Calculated properties

In experiments on Al6C3N2 (R-3m), the density is 3.076 g/cm³ (X-ray density, X-ray diffraction). Al6C3N2 [R-3m] was studied in r2SCAN+rVV10, where its ρ<sub>calc</sub> equals 3.06 g/cc, its energy above the convex hull of competing phases equals 102 meV/atom, its cohesion energy equals 5.68 eV per atom and its N(E<sub>F</sub>) equals 0.06 per eV per atom.
KGeSb [R3m] was studied in HSEsol, where its net spin moment equals 0.00 μB/atom.
Si<sub>2</sub>Se<sub>3</sub> [No. 5] was studied in r2SCAN meta-GGA, where its ρ<sub>calc</sub> equals 3.50 g/cc, its energy above the convex hull of competing phases equals 39 meV/atom and its cohesion energy equals 3.82 eV per atom.
KBeN [No. 139] was studied in r2SCAN meta-GGA, where its ρ<sub>calc</sub> equals 1.84 g/cc, its energy above the convex hull of competing phases equals 155 meV/atom and its cohesion energy equals 3.70 eV per atom.
CaAl2C2 [P-3m1] was studied in Meep, on r2SCAN with the gap of HSE06, where its wire grid polarizer contrast ratio at 193 nm equals 35.9 dB and its pass-axis transmittance of the wire grid at 193 nm equals 21 %.
When La4Ti3O12 (R-3) is measured, the optical gap is 3.9 eV (at an unstated temperature, from a diffuse-reflectance Tauc plot, on a powder). Within r2SCANh, La<sub>4</sub>Ti<sub>3</sub>O<sub>12</sub> [No. 155] is found to have a calculated energy gap of 3.82 eV.
Within vdW-DF3-opt2, Y<sub>2</sub>NbC<sub>2</sub> [No. 164] is found to have a ρ<sub>calc</sub> of 5.83 g/cc, an energy above the convex hull of competing phases of -8 meV/atom and a N(E<sub>F</sub>) of 0.62 per eV per atom.
LiAlWMo<sub>2</sub>O<sub>8</sub> [No. 36] was studied in HSE06 hybrid DFT, where its calculated energy gap equals 2.63 eV.